{"formula": "HfSnO4", "sg": "Cmmm", "xc": "HSE06", "calculated energy band gap [eV]": 4.12}
{"formula": "S₄Se₆Sn₄Zr", "sg": "P3m1, trigonal", "xc": "SCAN", "calculated energy band gap [eV]": 0.91}
{"formula": "Ag₂CaSe₄Si", "sg": "I222, orthorhombic", "xc": "HSE06", "calculated energy band gap [eV]": 1.01}
{"formula": "GaInN₅Sc₃", "sg": "Imm2, orthorhombic", "xc": "vdW-DF3-opt2", "calculated energy band gap [eV]": 0.98}
{"formula": "KTaF6", "sg": "R-3m", "xc": "LDA", "calculated energy band gap [eV]": 6.10}
{"formula": "scandium(III) selenide (Sc₂Se₃)", "sg": "R3̄c, rhombohedral", "case": "on the lattice of Sc2S3", "experiment": "unstrained Sc2Se3 (Fddd): band gap 2.13 eV", "xc": "LDA", "calculated energy band gap [eV]": 0.46}
{"formula": "H₆InRb₃", "sg": "Fm3̄m, cubic", "xc": "HSE06", "calculated energy band gap [eV]": 2.79}
{"formula": "LaPdGa2Al4", "sg": "P4/mmm", "xc": "HSE06", "calculated energy band gap [eV]": 0.00}
{"formula": "Ag₄As₃Ba₂Ca₂P", "sg": "Cm, monoclinic", "xc": "HISS+SOC", "calculated energy band gap [eV]": 0.73}
{"formula": "AlGeKO₄", "sg": "I4̄, tetragonal", "xc": "RS-DDH", "calculated energy band gap [eV]": 8.18}
{"formula": "rhombohedral indium monoselenide", "case": "+3% shear strain between [1-100] and [0001]", "experiment": "unstrained InSe (R3m): band gap 1.26 eV (300 K, Photoluminescence)", "xc": "DD-RSH-CAM", "calculated energy band gap [eV]": 1.47}
{"formula": "PbSnAs2", "sg": "I-42d", "xc": "TASK", "calculated energy band gap [eV]": 0.29}
{"formula": "AgCdGeNaSe₄", "sg": "I4̄, tetragonal", "case": "+0.5% uniaxial strain along [100]", "xc": "DD-RSH-CAM", "calculated energy band gap [eV]": 2.33}
{"formula": "AlInSi₂", "sg": "P4/mmm, tetragonal", "xc": "HSE06", "remark": "doubtful: it relaxed to a cell whose proportions differ from the given one's by over 8%", "calculated energy band gap [eV]": 0.00}
{"formula": "InNOZn", "sg": "Pmc2₁, orthorhombic", "xc": "rVV10", "remark": "doubtful: the gap is so narrow that the bands may be crossed or inverted", "calculated energy band gap [eV]": 0.09}
{"formula": "MgO₆Zn₅", "sg": "P3̄m1, trigonal", "case": "at 12 GPa", "xc": "HSEsol", "calculated energy band gap [eV]": 3.43}
{"formula": "ZnS", "sg": "P3m1", "case": "+1.8% shear strain between [0001] and [1-100]", "experiment": "unstrained ZnS (phase not stated): band gap 3.6 eV (bulk)", "xc": "LDA", "calculated energy band gap [eV]": 1.90}
{"formula": "oP10-chromium tetraboride", "xc": "PBEsol", "calculated energy band gap [eV]": 0.00}
{"formula": "rutile stannic oxide", "sg": "P4₂/mnm, tetragonal", "case": "-3.6% biaxial strain in the (100) plane, other dimensions held", "experiment": "SnO2 (P42/mnm): band gap 3.6 eV (n-type)", "xc": "r2SCAN+SOC", "calculated energy band gap [eV]": 2.81}
{"formula": "Au₄Cs₂KRbSe₄", "sg": "Imm2, orthorhombic", "case": "-1% uniaxial strain along [100]", "xc": "HSE06", "calculated energy band gap [eV]": 2.59}
{"formula": "Co4As4SeS3", "sg": "R3", "xc": "HSE06", "calculated energy band gap [eV]": 1.67}
{"formula": "HfIrNiRh", "sg": "Pmmm, orthorhombic", "xc": "HSEsol", "calculated energy band gap [eV]": 0.00}
{"formula": "AlAs₄GaIn₂", "sg": "I4̄2m, tetragonal", "xc": "B1WC", "calculated energy band gap [eV]": 1.02}
{"formula": "Ga₃PtTa₂", "sg": "R3̄m, rhombohedral", "xc": "BEEF-vdW", "calculated energy band gap [eV]": 0.00}
{"formula": "wurtzite InSb", "sg": "P63mc", "case": "+3.6% shear strain between [1-100] and [0001]", "experiment": "unstrained InSb (zincblende, F-43m): band gap 0.18 eV (298 K)", "xc": "r2SCAN+SOC", "remark": "doubtful: the gap is so narrow that the bands may be crossed or inverted", "calculated energy band gap [eV]": 0.02}
{"formula": "A15 IrV₃", "sg": "Pm3̄n, cubic", "case": "+3.6% biaxial strain in the (111) plane, other dimensions held", "experiment": "unstrained IrV3 (A15, Pm-3n): band gap 0 eV (a metal, no gap)", "xc": "r2SCAN+D3(BJ)", "calculated energy band gap [eV]": 0.00}
{"formula": "AgCo₃Ni₂", "sg": "P4/mmm, tetragonal", "xc": "HSE06", "calculated energy band gap [eV]": 0.00}
{"formula": "aluminium niobate (AlNbO₄)", "sg": "C2/c, monoclinic", "xc": "HSE06", "calculated energy band gap [eV]": 4.46}
{"formula": "BrClH₂Li₄O₂", "sg": "Pm, monoclinic", "xc": "vdW-DF-C09", "calculated energy band gap [eV]": 4.15}
{"formula": "Fe₃PbSn₂", "sg": "Amm2, orthorhombic", "xc": "r²SCAN", "calculated energy band gap [eV]": 0.00}
{"formula": "AgAlCu", "sg": "Cc, monoclinic", "xc": "SG4", "calculated energy band gap [eV]": 0.00}
{"formula": "Ni₂Te", "sg": "Cmcm, orthorhombic", "xc": "HSEsol", "calculated energy band gap [eV]": 0.00}